DFT results

When BaSrSnTiO6 (space group Pmm2) is calculated with LDA, the Voigt–Reuss–Hill shear modulus is 98.61 GPa, the Young's modulus (Voigt–Reuss–Hill average) is 246.6 GPa, the isotropic Poisson ratio (VRH) is 0.251, the longitudinal sound velocity v_l (polycrystalline) is 6.811 km s⁻¹ and the v_t (polycrystal) is 3.929 km s⁻¹.
We ran PBE on KAg2PS4 (space group No. 121) and found that its Voigt–Reuss–Hill shear modulus is 13.02 GPa, its Young's modulus (Voigt–Reuss–Hill average) is 34.96 GPa, its elastic constant C11 is 61.76 GPa, its elastic constant C12 is 43.50 GPa and its elastic constant C13 is 30.94 GPa.
When HfTa2N3 (space group No. 164) is calculated with PET-OMat-S (machine-learned potential), the Voigt–Reuss–Hill shear modulus is 79.61 GPa, the Young's modulus (Voigt–Reuss–Hill average) is 218.7 GPa, the elastic constant C11 is 394.3 GPa, the elastic constant C12 is 209.2 GPa, the elastic constant C13 is 261.8 GPa and the elastic constant C33 is 333.6 GPa.
When Co (Fm-3m) is measured, the Young's modulus is 199.7 GPa (β (fcc), 298 K), the C11 is 225 GPa (298 K), the C12 is 160 GPa (298 K), the C44 is 92 GPa (298 K) and the Poisson's ratio is 0.337 (β (fcc), 298 K). When Co (ε, hexagonal, P63/mmc) is measured, the shear modulus is 76 GPa. We ran PET-OMat-S (machine-learned potential) on fcc Co and found that its Voigt–Reuss–Hill shear modulus is 97.31 GPa, its Young's modulus (Voigt–Reuss–Hill average) is 244.9 GPa, its elastic constant C11 is 240.7 GPa, its elastic constant C12 is 132.7 GPa, its elastic constant C44 is 144.3 GPa and its isotropic Poisson ratio (VRH) is 0.258.